formula & symmetry & case & functional & result & observed \\
\hline
trigonal ordered AlP$_{0.5}$As$_{0.5}$ & P3m1 & under +1.2% shear between [1-100] and [0001] & DFT-LDA & hole conductivity effective mass (directional harmonic mean) 0.333 m0; energy difference ΔE with respect to the unstrained lattice 0.342 meV per atom; tangential stress 0.431 GPa & - \\
Ga4AlP2Bi3 & R3m & - & DFT-LDA & average volume per atom 26 Å3/atom & - \\
monoclinic Co$_3$Ni$_2$Si$_{10}$ & C2/m & - & r²SCAN & average volume per atom 13 Å3/atom & - \\
orthorhombic WAg & Pmma & - & GGA-PBE & DOS near E$_F$ (about ±0.2 eV) 0.732 states/eV per atom; ⟨v$_F$⟩ 4.248 10⁵ m/s & - \\
sinoite (disilicon dinitride oxide) & - & (001) in-plane biaxial strain of +1% & PBE+D3(BJ) & energy difference ΔE with respect to the unstrained lattice 1.875 meV per atom; avg. in-plane stress (+ = tension) 2.525 GPa & - \\
hexagonal PtAu & P-6m2 & - & PET-MAD-S 1.6 (machine-learned potential) & average volume per atom 16 Å3/atom & - \\
rhombohedral Mo$_6$PbS$_8$ & R-3 & (0001) in-plane biaxial strain of +2.4% & PET-OMat-S (machine-learned potential) & average volume per atom 20 Å3/atom & unstrained Mo6PbS8 (R-3): volume 18.63 Å³/atom (diffraction) \\
wurtzite boron monophosphide & - & - & GGA-PBE & formation energy from the elements -0.4 eV atom⁻¹ & BP (cubic, F-43m): formation enthalpy -29 kcal/mol (295 K, from violet phosphorus) \\